{"compound": "orthorhombic HfGe2VO8", "space_group": "C222", "method": "MACE-MPA-0 (machine-learned potential)", "average volume per atom [Å3/atom]": 12.0}
{"compound": "B2 RuAl", "space_group": "Pm-3m", "method": "revTPSS", "average volume per atom [Å3/atom]": 13.2, "measured": "volume = 13.39 Å³/atom (diffraction)"}
{"compound": "monoclinic PbSi11", "space_group": "Cm", "method": "PET-MAD-S 1.6 (machine-learned potential)", "average volume per atom [Å3/atom]": 21.5}
{"compound": "cubic CoCu", "space_group": "Pm-3m", "method": "PBE", "average volume per atom [Å3/atom]": 11.5}
{"compound": "trigonal MgZn2Te3", "space_group": "P3m1", "method": "PBEsol", "average volume per atom [Å3/atom]": 29.7}
{"compound": "rhombohedral Hf4NbN5", "space_group": "R-3m", "method": "PBEsol", "average volume per atom [Å3/atom]": 11.2}
{"compound": "Lu6ZnInC2", "space_group": "P4/mmm", "method": "MACE-MPA-0 (machine-learned potential)", "average volume per atom [Å3/atom]": 21.6}
{"compound": "β-silicon nitride", "system": "at 5 GPa", "method": "RPBE", "average volume per atom [Å3/atom]": 10.5, "measured": "Si3N4 (P63/m) at ambient pressure: volume = 10.39 Å³/atom (200 K, diffraction)"}
{"compound": "AgBiS2", "space_group": "R-3m", "system": "+2.4% uniaxial strain along [11-20]", "method": "CHGNet 0.3.0+D3(BJ) (machine-learned potential)", "average volume per atom [Å3/atom]": 21.3, "measured": "unstrained AgBiS2 (P-3m1): volume = 22.79 Å³/atom (diffraction)"}
{"compound": "tetragonal YAuAs2", "space_group": "P4/nmm", "method": "SevenNet-0 (machine-learned potential)", "average volume per atom [Å3/atom]": 20.7}
{"compound": "Mn6Ga2CN", "space_group": "P4/mmm", "system": "-1.5% uniaxial strain along [001]", "method": "PET-OMat-S (machine-learned potential)", "average volume per atom [Å3/atom]": 10.8}
{"compound": "wurtz-stannite MgCu2SiSe4", "system": "-1.5% uniaxial strain along [100]", "method": "PBEsol", "average volume per atom [Å3/atom]": 21.5, "measured": "unstrained MgCu2SiSe4 (Pmn21): volume = 21.98 Å³/atom (293 K, diffraction)"}
{"compound": "pyrochlore bismuth stannate", "system": "+1.5% biaxial strain in the (001) plane", "method": "PET-OMat-S (machine-learned potential)", "average volume per atom [Å3/atom]": 14.3}
{"compound": "orthorhombic TiVO4", "space_group": "Cmmm", "system": "-1% uniaxial strain along [010]", "method": "MACE-MPA-0 (machine-learned potential)", "average volume per atom [Å3/atom]": 10.5}
{"compound": "monoclinic CuZn4", "space_group": "C2/m", "method": "PBE", "average volume per atom [Å3/atom]": 14.0}
{"compound": "RuCo2Si6", "space_group": "P-3m1", "method": "MACE-MPA-0 (machine-learned potential)", "average volume per atom [Å3/atom]": 13.7}